PET-MAD-S 1.6 (machine-learned potential) gives YGa2N3 (space group Cm) a G_VRH of 53.25 GPa, an E_Hill of 142.0 GPa, a Hill-averaged Poisson ratio of 0.333, a polycrystalline P-wave velocity of 6.197 km s⁻¹, a shear sound speed (polycrystalline) of 3.100 km s⁻¹ and a Debye temperature derived from elastic moduli of 434.8 K. PET-MAD-S 1.6 (machine-learned potential) predicts that Y3ScIn4B4N12 (space group P3m1) has a G_VRH of 50.32 GPa, an E_Hill of 126.8 GPa, an elastic stiffness c11 of 204.8 GPa, an elastic stiffness c12 of 70.22 GPa, an elastic stiffness c13 of 53.56 GPa and an elastic stiffness c33 of 93.80 GPa. PET-OMat-S (machine-learned potential) predicts that rock-salt TiN has a G_VRH of 153.3 GPa, an E_Hill of 388.6 GPa, an elastic stiffness c11 of 531.1 GPa, an elastic stiffness c12 of 151.8 GPa and an elastic stiffness c44 of 133.0 GPa. When it is measured, the shear modulus is 192 GPa (cubic), the Young's modulus is 350 GPa, the C11 is 625 GPa (cubic), the C12 is 165 GPa (cubic) and the C44 is 170 GPa (cubic). MACE-MPA-0 (machine-learned potential) gives tetragonal Ag3Pd3Sb2 (space group I-4m2) a G_VRH of 20.80 GPa, an E_Hill of 58.30 GPa, an elastic stiffness c11 of 116.6 GPa, an elastic stiffness c12 of 96.56 GPa, an elastic stiffness c13 of 84.43 GPa and an elastic stiffness c33 of 125.2 GPa. SevenNet-l3i5 (machine-learned potential) predicts that diamond-cubic Ge has a G_VRH of 26.85 GPa, an E_Hill of 70.11 GPa, an elastic stiffness c11 of 92.50 GPa, an elastic stiffness c12 of 43.93 GPa, an elastic stiffness c44 of 28.71 GPa and a Hill-averaged Poisson ratio of 0.306. Experiment gives it a shear modulus of 54.8 GPa, a Young's modulus of 132 GPa, a C11 of 128.8 GPa (300 K), a C12 of 48.3 GPa (single crystal, 298 K), a C44 of 68.3 GPa (diamond, 298 K, ultrasound) and a Poisson's ratio of 0.27 (diamond, 300 K). SevenNet-l3i5 (machine-learned potential) gives Fe2PtPd3Ni2 (space group Pmm2) a G_VRH of 64.64 GPa and an E_Hill of 172.5 GPa. PET-OMAD-S (machine-learned potential) gives rhombohedral CdHgSTe (space group R3m) a G_VRH of 12.69 GPa, an E_Hill of 34.86 GPa, an elastic stiffness c11 of 67.60 GPa, an elastic stiffness c12 of 34.99 GPa, an elastic stiffness c13 of 31.81 GPa and an elastic stiffness c33 of 81.25 GPa. PET-MAD-S 1.6 (machine-learned potential) predicts that hexagonal SrGa2 (space group P6/mmm) has a G_VRH of 34.73 GPa, an E_Hill of 83.43 GPa, an elastic stiffness c11 of 111.1 GPa, an elastic stiffness c12 of 18.95 GPa, an elastic stiffness c13 of 24.26 GPa and an elastic stiffness c33 of 69.31 GPa. PET-MAD-S 1.6 (machine-learned potential) gives trigonal NbAl5 (space group P-3m1) a G_VRH of 20.07 GPa, an E_Hill of 56.37 GPa, an elastic stiffness c11 of 125.7 GPa, an elastic stiffness c12 of 89.07 GPa, an elastic stiffness c13 of 72.04 GPa and an elastic stiffness c33 of 173.1 GPa. DFT (PBE) gives rhombohedral VCr2AlO6 (space group R3) (remark: not the ground state) a G_VRH of 110.0 GPa, an E_Hill of 282.6 GPa, an elastic stiffness c11 of 364.1 GPa, an elastic stiffness c12 of 155.0 GPa, an elastic stiffness c13 of 148.6 GPa and an elastic stiffness c33 of 334.0 GPa. PET-OMat-S (machine-learned potential) predicts that orthorhombic HfNbVIrO8 (space group Pmmm) has a G_VRH of 85.74 GPa and an E_Hill of 226.8 GPa. PET-OMat-S (machine-learned potential) predicts that rhombohedral Ni3Ru (space group R-3m) has a G_VRH of 101.6 GPa, an E_Hill of 263.7 GPa, an elastic stiffness c11 of 381.4 GPa, an elastic stiffness c12 of 159.5 GPa, an elastic stiffness c13 of 125.2 GPa and an elastic stiffness c33 of 378.8 GPa. MACE-MPA-0+D3(BJ) (machine-learned potential) gives monoclinic LaSc4InN6 (space group C2/m) a G_VRH of 106.9 GPa, an E_Hill of 266.1 GPa, a Hill-averaged Poisson ratio of 0.244, a polycrystalline P-wave velocity of 7.442 km s⁻¹, a shear sound speed (polycrystalline) of 4.331 km s⁻¹ and a Debye temperature derived from elastic moduli of 615.4 K. PET-OMat-S (machine-learned potential) predicts that monoclinic Sn2C3Si3 (space group Cm) has a G_VRH of 69.58 GPa, an E_Hill of 174.1 GPa, a Hill-averaged Poisson ratio of 0.251, a polycrystalline P-wave velocity of 6.622 km s⁻¹, a shear sound speed (polycrystalline) of 3.817 km s⁻¹ and a Debye temperature derived from elastic moduli of 505.6 K. SevenNet-0 (machine-learned potential) predicts that β-Mg3As2 (space group P-3m1) has a G_VRH of 16.44 GPa, an E_Hill of 44.63 GPa, an elastic stiffness c11 of 84.88 GPa, an elastic stiffness c12 of 48.39 GPa, an elastic stiffness c13 of 31.38 GPa and an elastic stiffness c33 of 80.49 GPa. PET-OMat-S (machine-learned potential) gives monoclinic MnZnO2 (space group Cm) (remark: doubtful) a G_VRH of 32.58 GPa, an E_Hill of 89.16 GPa, a Γ-point frequency of the computational cell's topmost phonon branch of 501.4 cm-1, a Hill-averaged Poisson ratio of 0.368, a polycrystalline P-wave velocity of 5.728 km s⁻¹ and a shear sound speed (polycrystalline) of 2.617 km s⁻¹. MACE-MPA-0 (machine-learned potential) predicts that FeCo2Ni (space group P3m1) has a G_VRH of 66.67 GPa, an E_Hill of 177.5 GPa, an elastic stiffness c11 of 273.8 GPa, an elastic stiffness c12 of 144.5 GPa, an elastic stiffness c13 of 97.61 GPa and an elastic stiffness c33 of 349.4 GPa. EAM (force field) gives hcp Mg a G_VRH of 15.43 GPa, an E_Hill of 40.43 GPa, an elastic stiffness c11 of 56.24 GPa, an elastic stiffness c12 of 28.76 GPa, an elastic stiffness c13 of 20.13 GPa and an elastic stiffness c33 of 69.40 GPa. Experimentally, Mg (P63/mmc) has a shear modulus of 17 GPa (298 K, annealed), a Young's modulus of 44.8 GPa (cast), a C11 of 60 GPa (hcp, single crystal), a C12 of 25.9 GPa (single crystal, 300 K), a C13 of 21.4 GPa (single crystal, 298 K, adiabatic, ultrasonic pulse) and a C33 of 61.6 GPa (single crystal, 298 K). DFT (PBE) predicts that wurtzite SiGe (space group P63mc) has a G_VRH of 55.62 GPa, an E_Hill of 133.5 GPa, an elastic stiffness c11 of 157.9 GPa, an elastic stiffness c12 of 39.40 GPa and an elastic stiffness c13 of 23.60 GPa. DFT (PBEsol) predicts that tetragonal InAl2Bi3 (space group I-4m2) (remark: doubtful) has a G_VRH of 18.24 GPa, an E_Hill of 47.58 GPa, an elastic stiffness c11 of 66.45 GPa, an elastic stiffness c12 of 24.08 GPa, an elastic stiffness c13 of 31.46 GPa and an elastic stiffness c33 of 57.34 GPa. PET-MAD-S 1.6 (machine-learned potential) gives NbW3Ge2Si6 (space group Cm) a G_VRH of 159.0 GPa and an E_Hill of 368.7 GPa. RPBE predicts that cubic InAs (space group Pa-3) has a G_VRH of 23.71 GPa, an E_Hill of 60.23 GPa, an elastic stiffness c11 of 75.42 GPa, an elastic stiffness c12 of 27.77 GPa, an elastic stiffness c44 of 23.64 GPa and a Hill-averaged Poisson ratio of 0.270. In the lab, InAs (F-43m) shows a shear modulus of 28 GPa, a Young's modulus of 74 GPa and a Poisson's ratio of 0.3. MACE-MPA-0 (machine-learned potential) gives trigonal ordered CuS0.5Se0.5 (space group P3m1) a G_VRH of 16.87 GPa, an E_Hill of 46.65 GPa, an elastic stiffness c11 of 84.91 GPa, an elastic stiffness c12 of 57.05 GPa, an elastic stiffness c13 of 49.93 GPa and an elastic stiffness c33 of 116.1 GPa. MACE-MPA-0 (machine-learned potential) gives tetragonal Cs2TaNbO6 (space group P4/mmm) a G_VRH of 106.1 GPa, an E_Hill of 262.5 GPa, an elastic stiffness c11 of 309.4 GPa, an elastic stiffness c12 of 94.59 GPa, an elastic stiffness c13 of 94.60 GPa and an elastic stiffness c33 of 309.9 GPa.